{"compound": "orthorhombic PbCsBr₃", "space_group": "No. 38", "method": "DFT-LDA", "formation energy per atom [eV per atom]": -1.53}
{"compound": "CaCu5-type Ni₅La", "space_group": "No. 191", "system": "(0001) in-plane biaxial strain of -1%", "method": "DFT-LDA", "atomic volume [Å³ per atom]": 13.1, "measured": "unstrained Ni5La (P6/mmm): volume 14.42 Å³/atom (diffraction)"}
{"compound": "tetragonal Zn₆MnV", "space_group": "No. 123", "system": "(001) in-plane biaxial strain of -1.6%", "method": "MACE-MPA-0 (machine-learned potential)", "strain energy per atom [meV per atom]": 3.210, "avg. in-plane stress (+ = tension) [GPa]": -2.369}
{"compound": "TaTe2", "space_group": "R3m", "method": "PBE+D3(BJ)", "DOS within ~0.2 eV of EF [states/eV per atom]": 0.868, "Fermi velocity averaged over the Fermi surface [10⁵ m/s]": 2.705, "polarization-averaged intraband plasma energy [eV]": 2.707, "free-carrier plasma energy in the ab plane [eV]": 3.212, "ħω_p,c [eV]": 1.163, "bulk resistivity × MFP, directional mean [10⁻¹⁶ Ω m²]": 18.81, "measured": "TaTe2 (C2/m): plasma energy 2.83 eV (in the basal plane, 300 K, ab-plane reflectance)"}
{"compound": "wurtzite AlAs", "method": "PET-OMAD-S (machine-learned potential)", "C44 [GPa]": 29.52}
{"compound": "orthorhombic Nb₂TaP₃", "space_group": "No. 71", "method": "PET-MAD-S 1.6 (machine-learned potential)", "remark": "without LO-TO splitting", "top zone-centre optical mode [1/cm]": 404}
{"compound": "TiHf₃SSe₇", "system": "two-dimensional crystal, biaxial strain ε∥ = +4%", "method": "GGA-PBEsol", "remark": "doubtful", "strain energy per atom [meV per atom]": 30.38}
{"compound": "AlN", "space_group": "F-43m", "system": "+1% uniaxial strain along [001]", "method": "GW (G₀W₀@PBE)", "computed bandgap [eV]": 4.57, "measured": "unstrained AlN (zinc blende, F-43m): band gap 5.34 eV (indirect)"}
{"compound": "CdBr₂", "system": "two-dimensional crystal", "method": "GGA-PBEsol", "min. optical phonon freq. at Γ (imag. as negative) [1/cm]": 74.53}
{"compound": "trigonal GaYN₂", "space_group": "No. 156", "method": "PET-OMat-S (machine-learned potential)", "compression modulus [GPa]": 121}
{"compound": "orthorhombic SiSe₂", "space_group": "No. 72", "method": "PBE+D3", "atomic volume [Å³ per atom]": 28.5, "measured": "volume 28.25 Å³/atom (diffraction)"}
{"compound": "Pd6Ge2Si", "space_group": "P-62c", "method": "r²SCAN", "remark": "doubtful: it includes the strain energy of another functional's geometry", "formation energy per atom [eV per atom]": -0.57}
{"compound": "triclinic Cd₃ZnS₃Se", "space_group": "No. 1", "system": "P1 atomic arrangement with 46% mixed pairs", "method": "GGA-PBEsol", "density [g/cm3]": 4.978, "nearest-neighbor distance averaged over all atoms [angstrom]": 2.437, "lattice constant a [angstrom]": 7.816, "b-axis length [angstrom]": 7.837, "c [angstrom]": 8.159}
{"compound": "tetragonal CuCs₂Cl₄", "space_group": "No. 139", "method": "SevenNet-l3i5 (machine-learned potential)", "min. optical phonon freq. at Γ (imag. as negative) [1/cm]": 20.81}
{"compound": "rhombohedral PbSiF₆", "space_group": "No. 148", "system": "(101̄0) in-plane biaxial strain of +0.5%", "method": "GGA-PBEsol", "strain energy per atom [meV per atom]": 0.120, "avg. in-plane stress (+ = tension) [GPa]": 0.287}
{"compound": "tetragonal ZrPbO₂Se", "space_group": "No. 123", "system": "pressurized to 5 GPa", "method": "GGA-PBEsol", "min. optical phonon freq. at Γ (imag. as negative) [1/cm]": -211.4}